InSb (Pa-3) | PBEsol | crystal density: 6.30 g/cm3 | DOS at EF: 0.11 per eV per atom [expt.: InSb (F-43m): density 5.77 g/cm³ (300 K)]
Y3V2N6 (I4/mmm) | PBE | crystal density: 5.53 g/cm3 | decomposition energy (negative if stable): 15 meV atom⁻¹ | cohesive energy (E_coh): 6.34 eV/atom | DOS at EF: 0.23 per eV per atom
YSc6Rh2 (C2/c) | PBE | maximum local moment m_max: 0.07 Bohr magnetons | μ0M: 0.02 T | magnitude of the spin polarisation P at the Fermi energy: 1 % | ferromagnetic stabilization energy relative to the lowest competing magnetic order: 1 meV per magnetic atom
PrBi2O4I (P4/mmm) | r2SCAN+rVV10 (remark: 4f moments left out) | net magnetization: 0.00 Bohr magnetons per atom
Sr2Hf2Ta2O11 (P-1) | HSE06 | calculated SOC-corrected band gap: 5.01 eV | decomposition energy (negative if stable): 28 meV atom⁻¹
RaSr2Bi2 (P-3m1) | r2SCAN+rVV10 | crystal density: 5.96 g/cm3 | decomposition energy (negative if stable): -2 meV atom⁻¹ | cohesive energy (E_coh): 3.22 eV/atom
NiZr3Te6 (P-1) | r²SCAN | cell volume per atom: 30.6 A^3/atom
Cs3Ni2F7 (Cmmm) | r2SCAN+U | cell volume per atom: 18.0 A^3/atom
Sr2CuSi3 (P6/mmm) | r²SCAN | cell volume per atom: 22.6 A^3/atom
Cs2BaGe4 (I4/mcm) | HSE06 | calculated bandgap energy: 0.23 eV
LiCd2AlS4 (I-42m) | HSEsol | net magnetization: 0.00 Bohr magnetons per atom
SrHSeBr (C2/m) | optB86b-vdW | cell volume per atom: 29.1 A^3/atom
Mg (I4/mmm), compare: elements | PBE | electronic band gap at the PBE level: 0.00 eV [expt.: Mg (hex, P63/mmc): band gap 0 eV (a metal, no gap)]
CeBiSe2F2 (R-3m) | r2SCAN+rVV10 | crystal density: 6.43 g/cm3 | decomposition energy (negative if stable): 54 meV atom⁻¹ | cohesive energy (E_coh): 4.77 eV/atom
LiBeCl3 (C2/m) | r2SCAN0 | formation energy: -1.83 eV/atom
ScOs2C2 (P-3m1), without spin polarization | r²SCAN | shear modulus G: 73 GPa | Young's modulus (Y): 198 GPa
SrSiF6 (P42/mcm) | r²SCAN | crystal density: 3.80 g/cm3 | decomposition energy (negative if stable): 31 meV atom⁻¹ | cohesive energy (E_coh): 5.25 eV/atom
Sr2CrO3 (Immm) | r2SCAN+U | net magnetization: 0.00 Bohr magnetons per atom
M-YTaO4 (C2/c) | r²SCAN | cell volume per atom: 12.3 A^3/atom [expt.: YTaO4 (P2/c): volume 12.21 Å³/atom (diffraction)]
Li4U3Bi4 (P-3m1) | PBE | crystal density: 9.07 g/cm3 | decomposition energy (negative if stable): 159 meV atom⁻¹ | cohesive energy (E_coh): 3.33 eV/atom | DOS at EF: 1.64 per eV per atom
Be2BO2(BO3) (Ima2) | r²SCAN | crystal density: 2.62 g/cm3 | cohesive energy (E_coh): 6.55 eV/atom
MnFeO(BO3) (Pnma) | r2SCAN+U | maximum local moment m_max: 4.13 Bohr magnetons | μ0M: 0.00 T | ferromagnetic stabilization energy relative to the lowest competing magnetic order: -80 meV per magnetic atom
Li3PS4 (Cmc21) | HSE06 | calculated minimum direct band gap: 3.93 eV
Pd8PtAs (C2/m) | PBE | formation energy: -0.13 eV/atom